DFT results

Q: What does rVV10 give for Mg3Sn2ZnO6 (Pm) (remark: doubtful)?
A: The effective mass of electrons is 0.69 mₑ.

Task: estimate the BEEF-vdW result for HfTaIn4 (P4/mmm).
Answer: cell volume per atom 23.2 Å³/atom

Task: estimate the DFT-r2SCAN result for HfAlB4 (P6/mmm) (2 + 2 superlattice).
Answer: N(E) within ~0.4 eV of EF 0.156 states/eV per atom

Task: estimate the DFT-PBEsol result for NbCrBa₂S₄O₂ (I4/mmm) (remark: not the ground state).
Answer: formation energy -1.81 eV/atom

Task: estimate the vdW-DF-cx result for L12 Co₃Ta (Pm3̄m) (biaxially strained by +1.5% in the (001) plane).
Answer: cell volume per atom 11.8 Å³/atom
When unstrained Co3Ta (Pm-3m) is measured, the volume is 12.36 Å³/atom (diffraction).

Task: estimate the DFT-r2SCAN result for SnB₂TiS₆ (R3̄).
Answer: lowest Γ-point phonon frequency excluding acoustic modes (imaginary reported as negative) 45.78 cm^-1

Q: What does optPBE-vdW give for calcium platinum nickel silicide (CaPtNiSi₂) (I4̄m2)?
A: The cell volume per atom is 16.8 Å³/atom.

Task: estimate the DFT-r2SCAN result for Ag2RuBr6 (R-3).
Answer: maximum spin magnetic moment on a single atom 1.147 μ_B

Task: estimate the r²SCAN+rVV10 result for strontium magnesium cobalt oxide (Sr₃Mg₂CoO₆) (C2).
Answer: calculated VBM–CBM gap 1.13 eV

Task: estimate the PET-OMat-S (machine-learned potential) result for SnK₂BrI₃ (Immm).
Answer: cell volume per atom 47.4 Å³/atom

Task: estimate the GW (G0W0@HSE06) result for ordered PbZnS₁.₅Te₀.₅ (P3m1).
Answer: calculated minimum direct energy gap 1.746 eV

Task: estimate the mBEEF result for ordered Cs₀.₅K₀.₂₅Rb₀.₂₅AuSe (Imm2).
Answer: effective mass of electrons 0.62 mₑ

Q: What does DFT-PBEsol give for LiCo6P4 (P-6m2)?
A: The N(E) within ~0.4 eV of EF is 0.562 states/eV per atom.

Task: estimate the LC-ωPBE result for Ag3AuS2 (R-3m).
Answer: calculated VBM–CBM gap 7.10 eV

Q: What does DD-RSH-CAM give for ordered BaZr₀.₅Ti₀.₅N₂ (P4mm) (biaxially strained by +1.2% in the (001) plane)?
A: The calculated minimum direct energy gap is 2.378 eV.

Q: What does DFT-PBEsol give for ordered In₀.₅Al₀.₅P₀.₅As₀.₅ (P3m1)?
A: The bulk modulus B is 69 GPa.